Computed values

Task: estimate the PBE result for AgCuS [Cmcm].
Answer: a 3.973 Å, b-axis length 6.839 Å and c 8.470 Å
In experiments on AgCuS (Cmcm), a = 4.06, b = 6.66, c = 7.99 Å (diffraction, on the paper's own axes).

Q: What does r2SCAN give for a Hf(Y) center in AlB2-type B2Y [P6/mmm, No. 191] (site fraction 1/8)?
A: The a is 3.281 Å, the c is 3.807 Å, the mean distance between the dopant and its 12 nearest neighbours is 2.628 Å and the relative change in volume per atom is -2.620 %.

Q: What does PBEsol give for rutile MoO2 [P42/mnm]?
A: The a is 4.620 Å, the c is 3.162 Å, the ρ is 6.296 g cm⁻³, the average nearest-neighbour interatomic distance is 1.992 Å and the minimum nearest-neighbour distance is 1.992 Å.
Experimentally, it has a = 4.847, c = 2.814 Å (diffraction). Experimentally, MoO2 (monoclinic, P21/c) has a density of 6.34 g/cm³.

Task: estimate the r2SCAN+D3(BJ) result for GaS [P6_3mc, No. 186].
Answer: a 3.579 Å, c 31.07 Å, ρ 3.924 g cm⁻³, average nearest-neighbour interatomic distance 2.326 Å and mean spacing of neighbouring layers 7.767 Å
When GaS (hexagonal, P63/mmc) is measured, the density is 3.75 g/cm³.

Task: estimate the r2SCAN result for C substituting for P in Ga2Al2N2AsP [P2] (1 in 4).
Answer: a 5.000 Å, b-axis length 4.898 Å, c 4.924 Å, mean distance between the dopant and its 4 nearest neighbours 1.975 Å and relative change in volume per atom -3.272 %

Q: What does PBEsol give for As2In4NSb [P1, No. 1]?
A: The a is 4.130 Å, the b-axis length is 7.192 Å, the c is 8.114 Å, the ρ is 5.986 g cm⁻³, the average nearest-neighbour interatomic distance is 2.425 Å and the mean interatomic distance between antimony and its 4 nearest neighbouring atoms is 2.762 Å.

Q: What does LDA give for GeNi2Si [P2_1/m, No. 11]?
A: The a is 5.133 Å, the b-axis length is 3.386 Å, the c is 5.594 Å, the ρ is 7.450 g cm⁻³, the average nearest-neighbour interatomic distance is 2.269 Å and the conventional-cell β is 90.06 degrees.

Task: estimate the PBE result for TaAlB4 [Pmmm].
Answer: a 3.035 Å, b-axis length 3.322 Å and c 5.275 Å

Q: What does PBEsol give for an In(Mn) center in CdMnS2 [R3m, No. 160] (25% In substitution)?
A: The a is 4.073 Å, the c is 19.37 Å, the mean distance between the dopant and its 4 nearest neighbours is 2.571 Å and the relative change in volume per atom is 1.522 %.

Q: What does r2SCAN+D3(BJ) give for Hf2SSe3 [P-3m1]?
A: The a is 7.420 Å and the c is 6.147 Å.

Q: What does LDA give for ferroelectric LiNbO3?
A: The a is 5.072 Å, the c is 13.69 Å, the ρ is 4.830 g cm⁻³, the average nearest-neighbour interatomic distance is 1.908 Å and the mean interatomic distance between niobium and its 6 nearest neighbouring atoms is 1.982 Å.
When it is measured, a = 5.15, c = 13.863 Å (ferroelectric, single crystal, hexagonal axes) and the density is 4.64 g/cm³ (trigonal, X-ray density).

Q: What does PBE give for BaCuNaO2 [C2/c, No. 15] (remark: doubtful)?
A: The a is 8.724 Å and the conventional-cell β is 128.5 degrees.

Q: What does PBE give for a Cr(Mo) center (site 2 of 2) in Al2C2Fe3Mo3 [P-4m2, No. 115] (8.33% Cr substitution)?
A: The a is 3.980 Å, the c is 7.914 Å, the mean distance between the dopant and its 2 nearest neighbours is 1.899 Å and the relative change in volume per atom is -1.082 %.

Task: estimate the PBE result for a Hf(Ti) center in C3NbTaTi [P3m1, No. 156] (site fraction 1/4).
Answer: a 3.156 Å, c 7.727 Å, mean distance between the dopant and its 6 nearest neighbours 2.257 Å and relative change in volume per atom 1.785 %

Q: What does rev-vdW-DF2 give for a P(Se) center (site 3 of 4) in PtSSe [P3m1, No. 156] (site fraction 1/12)?
A: The a is 3.678 Å, the c is 19.53 Å, the mean distance between the dopant and its 3 nearest neighbours is 2.383 Å and the relative change in volume per atom is -1.500 %.

Q: What does PBE+D3(BJ) give for HfS2Se2Ti [P2/m, No. 10]?
A: The a is 5.822 Å, the b-axis length is 3.551 Å and the c is 6.150 Å.

Task: estimate the PBEsol result for HfTaRe [Imma].
Answer: a 5.283 Å, b-axis length 5.474 Å, c 7.501 Å, ρ 16.71 g cm⁻³, average nearest-neighbour interatomic distance 2.800 Å and mean interatomic distance between tantalum and its 6 nearest neighbouring atoms 2.693 Å

Q: What does r2SCAN give for In [I4/mmm] (remark: doubtful: the cell's symmetry or starting geometry may have kept it from a lower structure)?
A: The a is 3.391 Å and the c is 4.572 Å.
In the lab, In (I4/mmm) shows a = 3.25, c = 4.95 Å (tetragonal).

Task: estimate the PBE+D3(BJ) result for In6SSe5 [Cm, No. 8].
Answer: a 6.949 Å, b-axis length 12.03 Å, c 8.587 Å, ρ 5.357 g cm⁻³, average nearest-neighbour interatomic distance 2.621 Å and conventional-cell β 105.5 degrees

Task: estimate the r2SCAN result for a Si(Sb) center in AsIn4P2Sb [P-42m, No. 111] (site fraction 1/4).
Answer: a 6.080 Å, c 6.098 Å, mean distance between the dopant and its 4 nearest neighbours 2.551 Å and relative change in volume per atom -1.627 %

Task: estimate the PBEsol result for Cl2Fe2O5Sr3 [I4/mmm, No. 139] (remark: not the ground state).
Answer: a 3.867 Å and c 23.69 Å
Measurements on Cl2Fe2O5Sr3 (I4/mmm) find a = 3.942, c = 23.786 Å (diffraction).

Task: estimate the PBEsol result for C2SiV [P3m1, No. 156].
Answer: a 3.111 Å, c 10.35 Å, ρ 3.944 g cm⁻³, average nearest-neighbour interatomic distance 1.900 Å and minimum nearest-neighbour distance 1.885 Å

Task: estimate the PBE result for rock-salt NSc.
Answer: a 4.510 Å, ρ 4.269 g cm⁻³, average nearest-neighbour interatomic distance 2.255 Å and minimum nearest-neighbour distance 2.255 Å
Experiment gives NSc (Fm-3m) a = 4.502 Å (rocksalt) and a density of 4.298 g/cm³ (X-ray).

Q: What does PBEsol give for MgO4SiZn [Imma, No. 74]?
A: The a is 5.704 Å, the b-axis length is 5.786 Å, the c is 8.112 Å, the ρ is 4.510 g cm⁻³, the average nearest-neighbour interatomic distance is 1.786 Å and the mean interatomic distance between silicon and its 4 nearest neighbouring atoms is 1.670 Å.

Q: What does r2SCAN give for half-Heusler CoSbTi?
A: The a is 5.854 Å, the ρ is 7.567 g cm⁻³, the average nearest-neighbour interatomic distance is 2.535 Å and the minimum nearest-neighbour distance is 2.535 Å.
Measurements on it find a = 5.882 Å (half-Heusler, MgAgAs type, ceramic, 300 K, X-ray powder diffraction with Ge standard).

Task: estimate the LDA result for HfO8Ti2V [Cmmm, No. 65].
Answer: a 6.483 Å, b-axis length 6.504 Å and c 5.932 Å

Q: What does PBEsol give for a Sn(Hf) center in CHf2N [R-3m, No. 166] (7.14% Sn substitution)?
A: The a is 3.227 Å, the c is 15.80 Å, the mean distance between the dopant and its 6 nearest neighbours is 2.303 Å and the relative change in volume per atom is 0.722 %.

Task: estimate the PBEsol result for Sn substituting for Al in InGa2AlSb4 [Pmm2] (under -1.6% of biaxial strain in the (001) plane ({001} on the underlying tetragonal axes), 1 in 4).
Answer: a 4.333 Å, b-axis length 4.337 Å, c 12.81 Å, mean distance between the dopant and its 4 nearest neighbours 2.835 Å and relative change in volume per atom 1.404 %

Q: What does PBEsol give for a (0001) film of CrSn2 (about 7 Å thick)?
A: The a is 5.248 Å, the b-axis length is 9.090 Å, the average nearest-neighbour interatomic distance is 2.820 Å and the vertical distance between the top and bottom atoms is 5.255 Å.

Task: estimate the PBE result for As3Sn4 [R-3m, No. 166].
Answer: a 4.149 Å and c 36.80 Å
In the lab, As3Sn4 (R-3m) shows a = 4.087, c = 36.045 Å (X-ray diffraction).

Q: What does PBEsol give for a Ta(Zr) center (next to 3 C and 3 N) in CN2Zr3 [P-3m1, No. 164] (site fraction 1/12)?
A: The a is 3.241 Å, the c is 7.912 Å, the mean distance between the dopant and its 6 nearest neighbours is 2.249 Å and the relative change in volume per atom is -1.236 %.

Task: estimate the r2SCAN result for a Cd(Mg) center in magnesite (CMgO3) (site fraction 1/8).
Answer: a 4.677 Å, c 15.09 Å, mean distance between the dopant and its 6 nearest neighbours 2.265 Å and relative change in volume per atom 3.259 %